First-principles data

- Al1 Pd6 Sn2 [P-62m]: r2SCAN bulk modulus B<sub>0</sub> 143 GPa
- Hf3 Sb2 Zn1 Zr3 [P-62m]: r2SCAN average QTAIM atomic volume of Hf 18.7 Å3, average QTAIM atomic volume of Zr 18.1 Å3, average QTAIM atomic volume of Zn 21.4 Å3, average QTAIM atomic volume of Sb 30.7 Å3
- La1 Pd5 Sn1 [P4/mmm]: r2SCAN nearest-neighbour bond length d(Pd–Sn) 2.66 Å, nearest-neighbour bond length d(La–Pd) 2.97 Å
- Ba1 Bi12 Ir4 [Im-3]: r2SCAN+rVV10 (remark: metallic, and in good metals electrons carry most of the heat) ratio of bulk to shear moduli (K/G) 2.15, P-wave velocity V<sub>P</sub> 3.40 km s⁻¹, transverse speed of sound 1.82 km s⁻¹, average sound velocity 2.03 km s⁻¹, θ<sub>Debye</sub> 200 K, theoretical minimum κ<sub>L</sub> 0.43 W/mK
- Ag2 Ca5 Zn1 [I4/mcm]: r2SCAN imaginary part of the interband dielectric function at 0.5 eV 75, imaginary part of the interband dielectric function at 0.75 eV 53, imaginary part of the interband dielectric function at 1 eV 37, imaginary part of the interband dielectric function at 1.25 eV 21, imaginary part of the interband dielectric function at 1.5 eV 13, imaginary part of the interband dielectric function at 2 eV 6.9
- Au1 Ba2 Pd4 Sn3 [P-4m2]: r2SCAN number of 5p electrons per barium atom in filled states 6.0, occupied Ba 5p band centre relative to E<sub>F</sub> -13.47 eV, number of 4d electrons per palladium atom in filled states 9.4, occupied Pd 4d band centre relative to E<sub>F</sub> -2.96 eV, number of 5d electrons per gold atom in filled states 9.8, occupied Au 5d band centre relative to E<sub>F</sub> -4.09 eV
- In8 Mg2 Sn1 [C2/m]: r2SCAN free-carrier plasma frequency 6.42 eV, root-mean-square Fermi velocity 9.95 ×10⁵ m/s, ρ·λ 12.5 ×10⁻¹⁶ Ω m², minimum unscreened plasma frequency 5.96 eV, largest principal plasma frequency 7.12 eV, ρ<sub>0λ</sub> along the best axis 10.6 ×10⁻¹⁶ Ω m²
- Ag1 Bi1 F6 Ni1 [P-31c]: r2SCAN+U E(VB) − E(VB−1) in the spin channel of the valence-band maximum 0.00 eV
- Fe1 Ir6 Mn1 [P4/mmm]: r2SCAN volume dependence of the magnetic moment, ∂ln m/∂ln V 1.15, bulk modulus −V(∂P/∂V) 294 GPa
- TiNb6Mo5 [Cmmm]: r2SCAN calculated band gap 0.00 eV
- Br6 Cd1 In1 Rb1 [P312]: r2SCAN+rVV10 electron effective mass in the ab plane 0.63 m₀, electron effective mass m<sub>e</sub>* along the c direction 0.59 m₀
- α-triniobium octabromide: HSE06 calculated minimum direct band gap 1.25 eV; vs experiment: Nb3Br8 (layer-dimerized low-temperature phase, R-3m): optical gap 0.37 eV (single crystal, FTIR transmission spectroscopy)
- HfNi2Pt [P4/mmm]: r2SCAN energy width ΔE of the hyperbolic window 0.00 eV, average interband contribution to Im(ε) in the 800–2500 nm range 15
- CdI2-type vanadium diiodide: HSE06 calculated minimum direct band gap 3.80 eV, calculated band gap with SOC 3.67 eV
- Hf3 N1 Ru1 [Cmcm]: r2SCAN R(450 nm) 46 %, R(550 nm) 49 %, R(633 nm) 50 %, R(650 nm) 50 %
- Zr2NiPt [Amm2]: r2SCAN imaginary part of the interband dielectric function at 3 eV 15, imaginary part of the interband dielectric function at 5 eV 11